Computed values

| formula | space group | system | functional | remark | result | lab value |
|---|---|---|---|---|---|---|
| WNb3O8 | #71 | - | DFT (PBE) | - | density of states N(E) averaged over approximately E_F ± 0.4 eV 0.452 states/eV per atom | - |
| In4Ga2N3As3 | Cm | - | r²SCAN+D3(BJ) | - | density of states N(E) averaged over approximately E_F ± 0.4 eV 0.134 states/eV per atom | - |
| Ta3V7Ge6 | P-62m | - | SCAN | - | density of states N(E) averaged over approximately E_F ± 0.4 eV 0.619 states/eV per atom | - |
| ordered NiGe0.5Si0.5 | #6 | - | DFT (PBEsol) | - | density of states N(E) averaged over approximately E_F ± 0.4 eV 0.329 states/eV per atom | - |
| AlMn2V | #131 | - | DFT (PBE) | doubtful | density of states N(E) averaged over approximately E_F ± 0.4 eV 0.740 states/eV per atom; largest local magnetic moment (spin contribution) 1.381 μ_B; energy relative to the ordered Fm-3m structure 36.52 meV per atom | AlMn2V (Fm-3m): ordered moment 1.5 μB (for Mn, give or take 0.3, by neutron diffraction) |
| VMoS2Se2 | #156 | - | DFT (r2SCAN) | - | density of states N(E) averaged over approximately E_F ± 0.4 eV 0.210 states/eV per atom; spin polarization around the Fermi energy -30.58 %; largest local magnetic moment (spin contribution) 0.981 μ_B | - |
| MoV2S6 | #136 | at p = 15 GPa | WC | - | density of states N(E) averaged over approximately E_F ± 0.4 eV 0.624 states/eV per atom | - |
| Ti2ZrNbO8 | #115 | - | optB88-vdW | doubtful | density of states N(E) averaged over approximately E_F ± 0.4 eV 0.345 states/eV per atom; spin polarization around the Fermi energy 60.79 % | - |
| LiNiO2 (lithium nickel oxide) | #74 | - | DFT (PBEsol) | - | density of states N(E) averaged over approximately E_F ± 0.4 eV 0.475 states/eV per atom; spin polarization around the Fermi energy 21.96 %; largest local magnetic moment (spin contribution) 0.373 μ_B; energy relative to the ordered R-3m structure 40.77 meV per atom | - |
| Sn3Ag7Au2 | #38 | - | DFT (r2SCAN) | doubtful | density of states N(E) averaged over approximately E_F ± 0.4 eV 0.274 states/eV per atom | - |
| PtBe12 | #139 | uniaxial ε_[001] = +2.25%, ε_⊥ = 0 | DFT (PBE) | - | density of states N(E) averaged over approximately E_F ± 0.4 eV 0.155 states/eV per atom; elastic strain energy 3.948 meV per atom; uniaxial stress (+ tensile, − compressive) 6.403 GPa | - |
| Ti6ZrN7 | #12 | -1.6% (001) biaxial strain | DFT (r2SCAN) | - | density of states N(E) averaged over approximately E_F ± 0.4 eV 0.389 states/eV per atom; elastic strain energy 9.731 meV per atom; mean in-plane normal stress in the tension-positive convention -9.676 GPa | - |
| NiCoRu2Si8 | #160 | at p = 4 GPa | DFT (PBE) | - | density of states N(E) averaged over approximately E_F ± 0.4 eV 0.348 states/eV per atom | - |
| ordered PtGe0.125Si0.875 | #8 | +1% (010) biaxial strain | DFT (PBEsol) | - | density of states N(E) averaged over approximately E_F ± 0.4 eV 0.256 states/eV per atom; elastic strain energy 2.255 meV per atom; mean in-plane normal stress in the tension-positive convention 2.140 GPa | - |
| ordered Ta0.25Nb0.75Co2 | #160 | -2% (0001) biaxial strain | DFT (PBE) | - | density of states N(E) averaged over approximately E_F ± 0.4 eV 1.512 states/eV per atom; spin polarization around the Fermi energy -1.48 %; largest local magnetic moment (spin contribution) 0.081 μ_B; mean in-plane normal stress in the tension-positive convention -9.933 GPa | - |
| PdCo2VSi2 | #11 | - | DFT (LDA) | - | density of states N(E) averaged over approximately E_F ± 0.4 eV 0.831 states/eV per atom | - |
| MnIr | #123 | ε_biax = +2.4% in the (001) plane, all other strains zero | DFT (PBEsol) | - | density of states N(E) averaged over approximately E_F ± 0.4 eV 1.054 states/eV per atom; largest local magnetic moment (spin contribution) 2.417 μ_B; elastic strain energy 23.23 meV per atom; mean in-plane normal stress in the tension-positive convention 11.77 GPa | - |
| NbHfSrBaO6 | #129 | - | AM05 | - | density of states N(E) averaged over approximately E_F ± 0.4 eV 0.226 states/eV per atom | - |
| LaMg2 | #63 | - | DFT (PBE) | - | density of states N(E) averaged over approximately E_F ± 0.4 eV 0.776 states/eV per atom | - |
| ReW3Se8 | #187 | - | PBE+D3(BJ) | doubtful: the average over energy may be far from the value at the Fermi level itself, and can even change the other way | density of states N(E) averaged over approximately E_F ± 0.4 eV 0.246 states/eV per atom | - |
| Mo5B2Si | #140 | at p = 10 GPa | DFT (PBEsol) | - | density of states N(E) averaged over approximately E_F ± 0.4 eV 0.596 states/eV per atom | - |
| Sn2CGe | #156 | - | optB86b-vdW | - | density of states N(E) averaged over approximately E_F ± 0.4 eV 0.300 states/eV per atom | - |
| Co6MgGe3Si3 | #187 | ε_biax = +2.4% in the (0001) plane, all other strains zero | DFT (PBE) | - | density of states N(E) averaged over approximately E_F ± 0.4 eV 0.564 states/eV per atom; mean in-plane normal stress in the tension-positive convention 8.355 GPa | - |
| Al3Cu3AgPt5 | #10 | - | DFT (PBEsol) | - | density of states N(E) averaged over approximately E_F ± 0.4 eV 0.220 states/eV per atom | - |
| Al8Cu4AgIr3 | #8 | ε_biax = +1% in the (100) plane, all other strains zero | DFT (PBE) | - | density of states N(E) averaged over approximately E_F ± 0.4 eV 0.317 states/eV per atom; elastic strain energy 2.852 meV per atom; mean in-plane normal stress in the tension-positive convention 2.942 GPa | - |
| Ta2Nb2VMoN6 | P-6 | +3% uniaxial strain along [0001], other dimensions held | DFT (r2SCAN) | - | density of states N(E) averaged over approximately E_F ± 0.4 eV 0.356 states/eV per atom; elastic strain energy 17.64 meV per atom; uniaxial stress (+ tensile, − compressive) 16.68 GPa | - |
| VMnLiF6 | #102 | - | DFT (r2SCAN) | - | density of states N(E) averaged over approximately E_F ± 0.4 eV 0.371 states/eV per atom; spin polarization around the Fermi energy 100 %; largest local magnetic moment (spin contribution) 4.575 μ_B | - |
| Co8Nb2TaTi | #160 | - | DFT (r2SCAN) | - | density of states N(E) averaged over approximately E_F ± 0.4 eV 1.348 states/eV per atom | - |
| Al2Ta3Ti3C4 | #156 | - | DFT (r2SCAN) | - | density of states N(E) averaged over approximately E_F ± 0.4 eV 0.331 states/eV per atom | - |
| Ga2Al2Pd7 | #187 | - | DFT (PBE) | - | density of states N(E) averaged over approximately E_F ± 0.4 eV 0.378 states/eV per atom | - |
| SnZr2WS8 | #12 | - | DFT (PBE) | - | density of states N(E) averaged over approximately E_F ± 0.4 eV 0.322 states/eV per atom | - |
| Al2ZnCuBe2 | #6 | - | DFT (PBE) | - | density of states N(E) averaged over approximately E_F ± 0.4 eV 0.248 states/eV per atom | - |